* CdBeS2 (Pna2_1), temperature: 300, carriers: holes, doping: 19: DFT-r2SCAN second-best-axis μ_p at 300 K computed with AMSET 14 cm2/V·s, fraction of hole scattering due to polar phonons in the pure crystal at 300 K 95 %, 1/τ_POP (holes, pure crystal, 300 K) 86.6 per ps, AMSET carrier mobility at a p-type doping level of 10¹⁹ cm⁻³ and T = 300 K 17 cm2/V·s, hole conductivity σ_p from AMSET (10¹⁹ holes/cm³, 300 K) 27 S/cm, doping-optimised p-type AMSET power factor along the most favourable axis at 300 K 22.0 μW/(cm K²)
* Zr8C3O2 (R-3m): DFT-r2SCAN formation enthalpy -1.42 eV atom⁻¹
* CdAlSbTe (Pmn2_1): DFT-HSE06 theoretical minimum direct band gap 1.74 eV
* ordered CuGaTe1.5S0.5 (C2): DFT-r2SCAN lattice contribution to the thermal conductivity at 300 K, maximized over direction (Boltzmann equation, r2SCAN functional) 7.52 W m-1 K-1
* zinc-blende mercury telluride, temperature: 300: Boltzmann equation in PBEsol (remark: without scattering by electrons) PBEsol-BTE ⟨κ_lat⟩ at 300 K 1.97 W m-1 K-1, smallest eigenvalue of κ_lat (PBEsol, phonon BTE, T = 300 K) 1.97 W m-1 K-1, lattice thermal conductivity anisotropy κ_max/κ_min at 300 K (PBEsol, BTE) 1.00 [lab value: thermal conductivity = 2 W/(m K) (298 K, undoped)]
* ordered In0.25Ga0.75Se (P6_3mc): DFT-HSE06 theoretical band gap 1.55 eV
* strontium pyroniobate (Sr2Nb2O7) (C2/m): DFT-r2SCAN high-frequency dielectric constant 3.22, lowest zone-centre optical mode frequency 87 cm-1, maximum zone-center phonon frequency with LO-TO splitting 898 cm-1
* Cs4FeMo3O12 (Cc): r2SCAN+U net magnetization 0.00 μB/atom
* Sr3Al2N4 (Pnna): DFT-r2SCAN formation enthalpy -1.21 eV atom⁻¹
* Hf2AuAl3 (R-3m): vdW-DF-cx ρ 10.27 g cm⁻³, E_compound − E_competing phases -22 meV per atom, electronic density of states at the Fermi level N(E_F) 0.81 per eV per atom
* WSi (P4/nmm): DFT-r2SCAN net magnetization 0.00 μB/atom
* Sr3Cr2O8 (R-3m): DFT-r2SCAN (remark: the magnetic order is undecided) highest magnetic moment on any atom 0.75 μ_B, magnetization 0.13 T, magnitude of the spin polarisation of the Fermi-level density of states 100 %, FM stabilisation energy against the most favourable competing order 0.0 meV per magnetic atom [lab value: Sr3Cr2O8 (monoclinic, orbitally ordered, C2/c): saturation moment per atom = 0.1515 μB (single crystal, in a saturating field, 1.5 K, pulsed high-field magnetisation)]
* KYGe2O6 (C2/c): r2SCAN with independent particles and HSE06's gap, at long wavelengths static birefringence Δn (IPA) 0.036, static refractive index in the independent-particle approximation 1.72
* ordered Mg0.5Zn0.5Se (Pmn2_1): r2SCAN with independent particles and HSE06's gap ν_d 12.9, polarization-dependent absorption edge shift 0.05 eV, independent-particle electronic dielectric constant 5.12
* L12 TiPt3 (Pm-3m): DFT-r2SCAN r.m.s. velocity on the Fermi surface 3.76 10⁵ m/s, ħω_p,a 2.46 eV, Drude plasma frequency for E ∥ b 2.46 eV, intraband plasma frequency for c-axis polarisation 2.46 eV
* BaSnS3 (Pnma): HSE06+D3 average volume per atom 23.4 Å^3/atom
* ordered Mg0.5Zn0.5Ga (Pnma): DFT-r2SCAN average volume per atom 17.2 Å^3/atom
* Ag2HgGeSeS3 (Pc): r2SCAN+rVV10 ρ 5.87 g cm⁻³, E_compound − E_competing phases 9 meV per atom, cohesive energy per atom 3.16 eV atom⁻¹
* layered lithium cobalt oxide (R-3m): r2SCAN+rVV10 ρ 5.17 g cm⁻³, E_compound − E_competing phases -68 meV per atom, cohesive energy per atom 4.85 eV atom⁻¹ [lab value: density = 5.16 g/cm³ (α-NaFeO2 type)]
* ordered SrSe0.5S0.5 (R-3m): DFT-HSE06 theoretical minimum direct band gap 3.76 eV
* Sr4Zn3Ge (Pmm2), pair: Ge Zn: a learned potential, in random cells that it relaxed and DFT didn't MLFF-predicted energy of ordering for MLFF-relaxed structures not relaxed in DFT 1 meV per atom
* BaAuSb (P63/mmc): DFT-r2SCAN modulus of elasticity in shear 29 GPa, Young's modulus 74 GPa
* LaMgGa (P-62m): r2SCAN+rVV10 ρ 5.09 g cm⁻³, E_compound − E_competing phases -44 meV per atom, cohesive energy per atom 3.57 eV atom⁻¹, electronic density of states at the Fermi level N(E_F) 0.16 per eV per atom
* AlSiTe (R-3m): DFT-r2SCAN formation enthalpy -0.31 eV atom⁻¹